Within GFN1-xTB (tight binding), SnSi7C4Ge4 (P3m1) is found to have a N(E) within ~0.4 eV of E<sub>F</sub> of 0.084 states/eV per atom, a Hill shear modulus of 49.96 GPa, a Hill-averaged Young's modulus of 130.1 GPa, a C<sub>11</sub> of 173.9 GPa, a C<sub>12</sub> of 70.09 GPa and a C<sub>13</sub> of 68.67 GPa.

A (10-10) film of Mg2PtSi (about 7 Å thick (on the ordered crystal's own axes)) was studied in AM05, where its N(E) within ~0.2 eV of E<sub>F</sub> equals 0.456 states/eV per atom.

Within SevenNet-l3i5 (machine-learned potential), In2ScGa2AlN6 (Cm) is found to have an average volume per atom of 13.4 A^3/atom.

Ir<sub>6</sub>CrMnSi<sub>8</sub> (R3) was studied in RPBE, where its magnetic moment equals 0.18 μ_B/atom.

Within optB88-vdW, WMoSe3Te (Imm2) is found to have a computed widest gap in the density of states around E<sub>F</sub> of 0.746 eV and a computed HOMO-LUMO energy gap ΔE<sub>HL</sub> of 0.746 eV.

Within PBEsol+D3, a sheet of HgSbSeS<sub>2</sub> is found to have an E<sub>vac</sub> − E<sub>VBM</sub> of 5.70 eV.

Within DFT-PBEsol, a neutral sulfur-on-molybdenum antisite defect in a sheet of MoS<sub>2</sub> (supercell of 36 atoms) is found to have an E<sub>vac</sub> − E<sub>VBM</sub> of 5.64 eV.

As measured, bulk AlAs (zincblende, F-43m) has a smallest direct gap of 3.14 eV (300 K, transmission). Within DFT-PBE, the (10-10) face of wurtzite AlAs (P6<sub>3</sub>mc) (film thickness 14.0 Å) is found to have a computed minimum direct band gap of 1.605 eV.

The (11-20) surface of InGaPAs (P3m1) (8.1 Å film) was studied in PET-MAD-S 1.6+D3(BJ) (machine-learned potential), where its E<sub>surf</sub> equals 0.63 J m-2.

In the lab, bulk LaScO3 (Pnma) shows a band gap of 6.0 eV (onset of optical conductivity). The (100) surface of orthorhombic LaScO3 (Pnma) (8.7 Å film) was studied in DFT-PBEsol, where its computed energy gap equals 3.59 eV.

A silicon atom occupying a nitrogen lattice site (site 1 of 3) in InAlSc<sub>4</sub>N<sub>6</sub> (C2) (sublattice concentration 1/24) was studied in MACE-MPA-0 (machine-learned potential), where its substitutional energy equals 5.58 eV.

A neutral vacant fluorine site in Zr<sub>3</sub>PbO<sub>4</sub>F<sub>6</sub> (Fm-3m) (supercell of 28 atoms) was studied in DFT-PBEsol, where its mean outward NN displacement Δr around the defect equals 0.123 angstrom and its maximum atomic displacement in the host lattice equals 0.165 angstrom.

Ga<sub>3</sub>P<sub>2</sub>As (I-4m2) was studied in SevenNet-l3i5 (machine-learned potential), where its average volume per atom equals 21.7 A^3/atom.

A sheet of TiSSe (P3m1) (2-layer stack) was studied in PBE+D3(BJ), where its average nearest-neighbor distance equals 2.452 angstrom, its geometric thickness (center to center of the outermost atoms) equals 8.783 angstrom and its average interlayer spacing equals 5.786 angstrom.

A (001) film of FeCo2 (about 8 Å thick ({0001} on the underlying hexagonal axes)) was studied in DFT (r2SCAN), where its N(E) within ~0.2 eV of E<sub>F</sub> equals 0.824 states/eV per atom, its DOS spin polarization near E<sub>F</sub> equals -68.60 % and its maximum local spin moment equals 2.993 μ_B.

When TaC (Fm-3m) is measured, a = 4.43 Å (fcc, pyrolytic deposit) and the density is 14.5 g/cm³ (cubic, 293 K). Within DFT (r2SCAN), rock-salt TaC is found to have a lattice parameter a of 4.463 angstrom, a mass per unit volume of 14.41 g/cm³, an average nearest-neighbor distance of 2.232 angstrom and a shortest interatomic distance of 2.232 angstrom.